monazite-type calcium selenate, neutral Ca vacancy, 24 atoms per supercell / PBEsol / maximum local spin moment 0.470 Bohr magnetons
triclinic cobalt pyroborate (Co2B2O5) [P-1] / r²SCAN+rVV10 / maximum local spin moment 2.657 Bohr magnetons
(11-20) β-HCoO2 surface, 11.4 Å slab / HSE06 / maximum local spin moment 2.931 Bohr magnetons
monoclinic VPt3S4Se4 [Pm], nanosheet, 1-layer / HSE06+D3 / maximum local spin moment 1.267 Bohr magnetons
(11-20) rhombohedral AcCuF6 surface [R-3m], 10.7 Å slab / HSE12 / maximum local spin moment 1.253 Bohr magnetons
orthorhombic Sr4MoAlO8 [Cmmm] / HSE06 (remark: doubtful: differences from other cells or methods may come from unequal k-meshes, smearings or other settings) / maximum local spin moment 0.585 Bohr magnetons
orthorhombic Rb2CoO3 [Cmce] / HSE06 (remark: not the ground state) / maximum local spin moment 3.146 Bohr magnetons
W3MoS6Se2 [P-6m2], neutral W vacancy (next to 3 S and 3 Se), 36-atom cell / LDA / maximum local spin moment 0.000 Bohr magnetons
tetragonal NpSbTe [P4/nmm], neutral Np vacancy, 24 atoms per supercell / HISS / maximum local spin moment 3.780 Bohr magnetons
(010) monoclinic NaTmS2O8 surface [P21/m], 3.4 Å slab / HSE06 / maximum local spin moment 1.943 Bohr magnetons
monoclinic CaFeSbO5 [C2/c] / r²SCAN+rVV10 / maximum local spin moment 3.828 Bohr magnetons
cubic SrMoF6 [Fm-3m] / HSE06 / maximum local spin moment 1.757 Bohr magnetons
monoclinic CrHfCN [Cm] / r2SCAN / maximum local spin moment 2.385 Bohr magnetons
(110) cubic HfCrRuAl surface [F-43m], 19.8 Å slab / HSE06 (remark: doubtful) / maximum local spin moment 3.712 Bohr magnetons
nordenskiöldine (CaB2SnO6), neutral H interstitial defect, 40 atoms per supercell / HSE06 (remark: doubtful: the result may have an error that comes from the set-up or the analysis) / maximum local spin moment 0.141 Bohr magnetons
rhombohedral Y6IrO12 [R-3] / TASK / maximum local spin moment 1.745 Bohr magnetons
VSe2 [P63/mmc] / HSE12 / maximum local spin moment 1.728 Bohr magnetons
(101) tetragonal CoIn2 surface [I4/mcm], 6.3 Å slab / r2SCAN (remark: doubtful: the cells may differ in a second way, such as a distortion that only some of them made, so their differences needn't come from the stated change) / maximum local spin moment 1.345 Bohr magnetons
monoclinic Tl2ReCl2Br4 [C2/m] / PBEsol (remark: not the ground state) / maximum local spin moment 1.858 Bohr magnetons
(001) monoclinic Cr2AgS4 surface [C2/m], 5.3 Å slab / r2SCAN (remark: doubtful) / maximum local spin moment 0.539 Bohr magnetons
Rb2NaCrF6 [Fm-3m] / r2SCAN / maximum local spin moment 2.549 Bohr magnetons
orthorhombic MnGaAlO4 [Cmcm] / LDA (remark: not the ground state) / maximum local spin moment 4.452 Bohr magnetons
tetragonal europium hydride bromide (EuHBr) [P4/nmm], (100) surface, 4.1 Å slab / PBEsol / maximum local spin moment 6.702 Bohr magnetons
rhombohedral rubidium chloride (RbCl) [R3m], S replacing Cl (site 2 of 2), doped with 7.14% sulfur / r2SCAN (remark: doubtful: differences from other cells or methods may come from unequal k-meshes, smearings or other settings) / maximum local spin moment 0.864 Bohr magnetons
tetragonal Cs2RuCl2Br4 [I4/mmm] / HISS / maximum local spin moment 1.657 Bohr magnetons
(100) orthorhombic UVC2 surface [Pnma], 5.5 Å slab / r2SCAN (remark: doubtful: differences from other cells or methods may come from unequal k-meshes, smearings or other settings) / maximum local spin moment 1.789 Bohr magnetons
rhombohedral BaNi2As2O8 [R-3] / HLE16 / maximum local spin moment 1.511 Bohr magnetons [experiment: ordered moment 2 μB (for Ni, 4.2 K, neutron diffraction)]
tetragonal YGe2NbO8 [I-4m2], Fe replacing Ge (site 1 of 2), 1 in every 6 substituted / PBEsol / maximum local spin moment 2.936 Bohr magnetons
monoclinic ordered Mg0.5Cd0.5Se0.625Te0.375 [Pm], In replacing Mg (site 2 of 4), 1 in every 8 substituted / TASK / maximum local spin moment 0.307 Bohr magnetons
monoclinic cesium diuranate (Cs2U2O7) [C2/m], neutral O vacancy (4-fold site), 33 atoms per supercell / PBEsol / maximum local spin moment 0.750 Bohr magnetons
trigonal Hf4Cr2CN5 [P-3m1] / HSE06 / maximum local spin moment 2.617 Bohr magnetons
zircon lutetium orthovanadate, Ta replacing Lu, 1 in every 6 substituted / r2SCAN (remark: doubtful) / maximum local spin moment 0.648 Bohr magnetons